Task: estimate the PET-OMat-S (machine-learned potential) result for Cd2HgZnSe4 (Cm).
Answer: average volume per atom 28.4 Å^3/atom

Task: estimate the DFT (PBEsol) result for AsAu2Cs2PRb2 (Pm, No. 6).
Answer: polycrystalline longitudinal sound velocity 2.183 km s⁻¹, isotropic aggregate V_S 1.070 km s⁻¹ and θ_D^el 111.8 K

Task: estimate the DFT (PBEsol) result for CsTlIn2Br4 (cesium thallium indium bromide) (P2/m, No. 10) (keeping the CsTlIn2I4 lattice) (remark: without LO-TO splitting).
Answer: maximum zone-center phonon frequency (no LO-TO splitting) 81 cm⁻¹

Task: estimate the DFT (PBEsol) result for intermetallic TiAuAg2 (I4/mmm, No. 139) (remark: without LO-TO splitting).
Answer: maximum zone-center phonon frequency (no LO-TO splitting) 221 cm⁻¹

Task: estimate the DFT (r2SCAN) result for Br2ClF6K3 (C2/m, No. 12).
Answer: formation enthalpy -1.88 eV per atom

Q: What does DFT (r2SCAN) give for MoIrGe (molybdenum iridium germanide) (F-43m, No. 216)?
A: The calculated band gap E_g is 0.00 eV.

Task: estimate the r²SCANh result for ZrTiHf2O8 (zirconium titanium hafnium oxide) (C222, No. 21).
Answer: calculated band gap E_g 4.34 eV

Task: estimate the DFT (r2SCAN) result for CuGeSbTe (R3m, No. 160) (+1.2% [0001]/[11-20] shear strain).
Answer: softest optical mode frequency at q = 0 (negative if unstable) 42.63 cm⁻¹

Q: What does DFT (LDA) give for Fe3GaIn2Nb3Ni3 (Imm2, No. 44) (remark: doubtful: it includes the strain energy of another functional's geometry)?
A: The excess enthalpy over a mechanical mixture of F-43m NbFeNiGa and F-43m NbFeNiIn is 1.925 meV atom⁻¹.

Q: What does hybrid DFT (HSE06) give for GeSiTi2Zr2 (P4mm, No. 99) (biaxially strained by +1% in the (001) plane)?
A: The softest optical mode frequency at q = 0 (negative if unstable) is 132.0 cm⁻¹.

Q: What does DFT (PBEsol) give for AgIn2 (Fm-3m)?
A: The density of states within about 0.2 eV of the Fermi energy is 0.357 states/eV per atom, the mean Fermi speed is 12.56 10⁵ m/s, the orientationally averaged unscreened plasma frequency is 8.004 eV and the ρ × λ (directional average) is 10.02 10⁻¹⁶ Ω m².

Q: What does hybrid DFT (HSE06) give for intermetallic Ca4Mg (I4/m, No. 87)?
A: The formation enthalpy is -0.01 eV per atom.

Q: What does DFT (PBEsol) give for AsGaIn3PSb2 (Cm, No. 8) (biaxially strained by -1% in the (001) plane)?
A: The average volume per atom is 28.7 Å^3/atom.

Q: What does r²SCAN+D4 give for RaCaBr4 (radium calcium bromide) (C2/m, No. 12)?
A: The average volume per atom is 35.1 Å^3/atom.

Task: estimate the DFT (r2SCAN) result for intermetallic BaIn2 (Fd-3m, No. 227).
Answer: formation enthalpy -0.57 eV per atom

Task: estimate the PET-OMAD-S (machine-learned potential) result for intermetallic CaZr2Ir2 (I4/mmm, No. 139) ((001) in-plane biaxial strain of +3%, no out-of-plane cell relaxation) (remark: without LO-TO splitting).
Answer: maximum zone-center phonon frequency (no LO-TO splitting) 221 cm⁻¹

Task: estimate the PET-OMAD-S (machine-learned potential) result for AgPSe (Pnma).
Answer: Voigt–Reuss–Hill shear modulus 16.66 GPa, Young's modulus (Voigt–Reuss–Hill average) 45.58 GPa, VRH Poisson's ratio 0.368, polycrystalline longitudinal sound velocity 3.820 km s⁻¹, isotropic aggregate V_S 1.744 km s⁻¹ and θ_D^el 208.8 K

Q: What does GFN1-xTB (tight binding) give for 10H-CSi (P3m1, No. 156) (P = 12 GPa)?
A: The calculated direct gap E_g,dir is 3.005 eV.
As measured, CSi (cubic, F-43m) at ambient pressure has a smallest direct gap of 6.0 eV (300 K).

Task: estimate the DFT (r2SCAN) result for C4MoSi2V (P3m1, No. 156).
Answer: average volume per atom 11.1 Å^3/atom

Q: What does rev-vdW-DF2 give for CaGaN (calcium gallium nitride) (P4/mmm, No. 123)?
A: The average volume per atom is 16.5 Å^3/atom.
Experimentally, CaGaN (P4/nmm) has a volume of 16.05 Å³/atom (diffraction).

Task: estimate the DFT (r2SCAN) result for Ta2O5 (tantalum oxide) (Cmmm, No. 65) (biaxially strained by +2.4% in the (100) plane).
Answer: E(ε) − E(0) 24.06 meV atom⁻¹ and mean in-plane stress (negative in compression) 11.18 GPa

Q: What does DFT (PBEsol) give for Al2B2GaN5 (R3m, No. 160) (biaxially strained by -0.75% in the (0001) plane)?
A: The E(ε) − E(0) is 1.750 meV atom⁻¹ and the mean in-plane stress (negative in compression) is -4.075 GPa.

Q: What does TM give for ScInCdSe3 (scandium indium cadmium selenide) (Cmcm, No. 63)?
A: The hole effective mass (harmonic mean over directions) is 0.783 m_0.

Q: What does DFT (r2SCAN) give for intermetallic VNb3 (Fm-3m, No. 225)?
A: The density of states within about 0.2 eV of the Fermi energy is 1.503 states/eV per atom, the mean Fermi speed is 4.612 10⁵ m/s, the orientationally averaged unscreened plasma frequency is 7.982 eV and the ρ × λ (directional average) is 4.332 10⁻¹⁶ Ω m².